Simulation summary

## ZnAlAsSe (R3m)
HSE06 results
calculated band gap: 2.43 eV

## Mg3MoO6 (R3)
HSE06 results
calculated band gap: 3.85 eV

## orthorhombic perovskite KNbO$_{3}$, (010) plane strained biaxially by +1.6%
HSE06 results
calculated band gap: 3.43 eV

## AsNb (I4$_{1}$md), (110) plane strained biaxially by +2%
r2SCAN results
calculated band gap: 0.00 eV
lab value: unstrained AsNb (I41md): band gap 0 eV (metallic, no gap)

## BaSrMgMoO6 (F-43m)
HSE06 results
calculated band gap: 3.44 eV

## Ba3Mg2CdO6 (C2)
CAM-B3LYP results
calculated band gap: 7.03 eV

## Mo2Zn (P-3m1), on the lattice of Mo2Al
HSE06 results
calculated band gap: 0.00 eV

## InB3PSb3 (Pmm2)
r²SCAN+rVV10 results
calculated band gap: 0.00 eV

## AlGaSe$_{3}$ (Cc)
evGW0@PBEsol results
calculated band gap: 2.66 eV

## GeO$_{2}$ (I$\bar{4}$)
evGW@r²SCAN results
calculated band gap: 7.80 eV
lab value: GeO2 (rutile, P42/mnm): band gap 4.68 eV (10 K, optical absorption)

## cinnabar-type HgSe (P3$_{1}$21), lattice fixed to that of CdSe
HSEsol results
calculated band gap: 1.16 eV
lab value: unstrained HgSe (F-43m): band gap 0.0 eV (zero-gap material)

## CdPbSe$_{4}$Sn$_{2}$ (C2/m)
M06-2X results
calculated band gap: 2.75 eV

## CuInY (P6$_{3}$/mmc), lattice fixed to that of ScCuIn
vdW-DF-C09 results
calculated band gap: 0.00 eV

## C$_{2}$SSe$_{2}$Ta$_{4}$Te (Cm)
rVV10 results
calculated band gap: 0.00 eV

## AlSc$_{2}$ (I4/mmm)
LDA results
calculated band gap: 0.00 eV

## HgInPTe (R3m), lattice fixed to that of HgInPSe
GW (G0W0@r²SCAN) results
calculated band gap: 0.51 eV

## Cd$_{2}$Cl$_{2}$F$_{4}$InTl (I4mm), pressurized to 2 GPa
DD-r²SCANH results
calculated band gap: 3.69 eV

## Sn$_{2}$V$_{2}$Y (I4/mmm), lattice fixed to that of YV$_{2}$Ge$_{2}$
HSE06 results
calculated band gap: 0.00 eV

## InNb$_{2}$Rh$_{2}$ (I4/mmm)
r²SCAN+rVV10 results
calculated band gap: 0.00 eV

## Ga2Al2PSb3 (Amm2)
r²SCAN+D4 results
calculated band gap: 0.00 eV

## ordered Al$_{0.25}$In$_{0.75}$P (Pm$\bar{3}$m)
HSE06 results
calculated band gap: 0.00 eV
lab value: Al0.25In0.75P (alloy, P63mc): band gap 2.05 eV (nanostructure, 300 K, cathodoluminescence)

## PbBe3TeSSe2 (Cm)
HSE06 results
calculated band gap: 2.00 eV

## O$_{6}$Ta$_{2}$Zn (P4$_{2}$/mnm), under uniaxial strain of +3% in the [001] direction
r²SCAN+D3(BJ) results
calculated band gap: 3.28 eV
lab value: unstrained O6Ta2Zn (Pbcn): band gap 4.36 eV

## CuIO$_{6}$Sr (P312), under uniaxial strain of +0.75% in the [1$\bar{1}$00] direction
HSE06 results
remark: doubtful: two programs disagree under PBEsol
calculated band gap: 2.68 eV